Calculated properties

Q: What does HSE give for LiLa₂MoO₆ (space group P2₁/c, No. 14)?
A: The cell length a is 5.590 Å, the b is 5.696 Å and the cell length c is 9.655 Å.
In experiments on it, a = 5.594, b = 5.692 Å (299.7 K, neutron powder diffraction, on the paper's own axes).

Task: estimate the HSE result for CdHg₂S₃ (space group Cmc2₁, No. 36).
Answer: mean atomic volume 26 A^3/atom

Q: What does WC give for the (11-20) surface of CoCuSn4 (space group R-3m) (8.8 Å film) (remark: doubtful)?
A: The electronic DOS in a window of about ±0.2 eV centered on the Fermi energy is 0.419 states/eV per atom.

Task: estimate the GGA-PBEsol result for a (112̄0)-oriented surface of CrAlF₆ (space group R3̄, No. 148) (5.0 Å slab).
Answer: largest atomic spin magnetic moment 2.334 μ_B

Task: estimate the r2SCAN+rVV10 result for SrFeRuO6 (space group P312) (remark: doubtful: the gap is so narrow that the bands may be inverted).
Answer: harmonic mean of the directional hole effective masses 3.354 m_e

Q: What does r²SCAN give for Ti2VSn2S10 (space group C2/m)?
A: The magnetic moment per atom is 0.1 μ_B/atom.

Q: What does HSE give for a neutral Li vacancy in LiBaP (space group P63/mmc) (24-atom cell, from the pure elements) (remark: doubtful: it includes the strain energy of another functional's geometry)?
A: The E_f is 2.1 eV.

Q: What does GW (G0W0 from r2SCAN) give for Cd substituting for Ni in O1-NiO2 (space group P-3m1) (16.7% Cd)?
A: The calculated max. energy gap near E_F is 0.760 eV and the calculated energy of the lowest unoccupied state relative to the highest occupied state is 0.760 eV.

Task: estimate the HSE result for the (010) surface of MnAl2 (space group Fddd) (3.9 Å film) (remark: doubtful).
Answer: electron work function 4.7 eV

Task: estimate the LDA result for Bi substituting for Te in HgZn3Se3Te (space group P3m1) (1 in 4) (remark: doubtful: the moment doesn't fit the electron count, so bands are partly filled on this k-mesh).
Answer: total spin magnetic moment of the cell 0.663 μ_B and largest atomic spin magnetic moment 0.223 μ_B

Q: What does r2SCAN-L give for TiTa₈ (space group I4/mmm, No. 139)?
A: The calculated E_gap is 0.0 eV.

Task: estimate the rVV10 result for a neutral Se vacancy (VSe) (site 1 of 8) in ordered Ta₀.₅Nb₀.₅WSe₄ (space group P3m1, No. 156) (36-atom cell, chemical potentials of the pure elements).
Answer: E_f 2.3 eV

Task: estimate the GGA-PBEsol result for a (010)-oriented surface of Y₃CoTe (space group P2₁/m, No. 11) (11.6 Å slab).
Answer: electron work function 3.1 eV

Q: What does r2SCAN+D3(BJ) give for ordered W₀.₈Mo₀.₂S₂ (space group R3m, No. 160)?
A: The calculated max. energy gap near E_F is 0.882 eV and the calculated energy of the lowest unoccupied state relative to the highest occupied state is 0.882 eV.

Q: What does SCAN give for MgSO₄ (space group I4̄, No. 82)?
A: The 50th-percentile optical transition energy is 13.61 eV.

Task: estimate the HSE result for RhCo₃Ni₂Al₆ (space group Fmmm, No. 69).
Answer: electronic DOS in a window of about ±0.4 eV centered on the Fermi energy 0.214 states/eV per atom, spin polarisation in the vicinity of the Fermi level 16.45 % and largest atomic spin magnetic moment 1.425 μ_B

Task: estimate the r²SCAN result for a (010)-oriented surface of WTi₂VC₄ (space group C2/m, No. 12) (6.0 Å slab).
Answer: electron work function 4.1 eV

Q: What does GGA-PBEsol give for RbKLiAs (space group P2₁/m, No. 11)?
A: The average distance from Li to its 2 nearest neighbors is 2.480 Å.

Q: What does HSE give for a (100)-oriented surface of Zr₂Ni₂Sb (space group P4/mbm, No. 127) (10.2 Å slab)?
A: The calculated E_gap is 0.0 eV.

Q: What does OFR2 give for Fe3PtN (space group Pm-3m)?
A: The electronic DOS in a window of about ±0.4 eV centered on the Fermi energy is 0.801 states/eV per atom, the spin polarisation in the vicinity of the Fermi level is -65.09 % and the largest atomic spin magnetic moment is 2.604 μ_B.

Task: estimate the HSEsol result for Ti4Nb3 (space group P21/m).
Answer: electronic DOS in a window of about ±0.4 eV centered on the Fermi energy 1.101 states/eV per atom

Task: estimate the MACE-MPA-0 (machine-learned potential) result for NbWMo₂ (space group F4̄3m, No. 216).
Answer: E_form -0.1 eV/atom

Q: What does r2SCAN+SOC give for a Sc dopant on a La site (ScLa) in orthorhombic La₂CuO₄ (1-in-8 replacement)?
A: The electronic DOS in a window of about ±0.4 eV centered on the Fermi energy is 0.152 states/eV per atom.

Task: estimate the HSEsol result for the (11-20) surface of MgScAu2 (space group P63/mmc) (11.3 Å film) (remark: doubtful: it includes the strain energy of another functional's geometry).
Answer: specific surface energy 1.3 J m-2

Task: estimate the optPBE-vdW result for PtTa₂Te₂Se₄ (space group C2/m, No. 12) (remark: doubtful: it includes the strain energy of another functional's geometry).
Answer: mixing energy relative to PtTa₂Se₆ and PtTa₂Te₆ in the C2/m structure -6.966 meV/atom

Q: What does r2SCAN+rVV10 give for KLiCrO₄ (space group I4̄, No. 82)?
A: The E_form is -2.1 eV/atom.

Task: estimate the optB86b-vdW result for neutral Al on the Rh site (AlRh) in RhPdCuAl (space group F4̄3m, No. 216) (32-atom cell, chemical potentials of the pure elements) (remark: doubtful: it includes the strain energy of another functional's geometry).
Answer: E_f 1.0 eV

Task: estimate the r²SCAN result for ordered Ba₀.₅Ca₁.₅SrFeO₆ (space group P4̄, No. 81).
Answer: E_form -2.2 eV/atom

Task: estimate the r²SCAN result for RbGaSbH (space group P3m1, No. 156).
Answer: calculated max. energy gap near E_F 1.044 eV and calculated energy of the lowest unoccupied state relative to the highest occupied state 1.044 eV

Task: estimate the HSE result for a (101̄0)-oriented surface of NaRhS₂ (space group P3̄m1, No. 164) (9.3 Å slab).
Answer: IP 5.5 eV

Task: estimate the GGA-PBEsol result for the (110) surface of ZrRuNiIn (space group F-43m) (9.0 Å film).
Answer: specific surface energy 1.7 J m-2

Q: What does GGA-PBEsol give for Hf substituting for V in VMo7 (space group R-3m) (1 in 4)?
A: The substitution energy E_sub is 0.1 eV.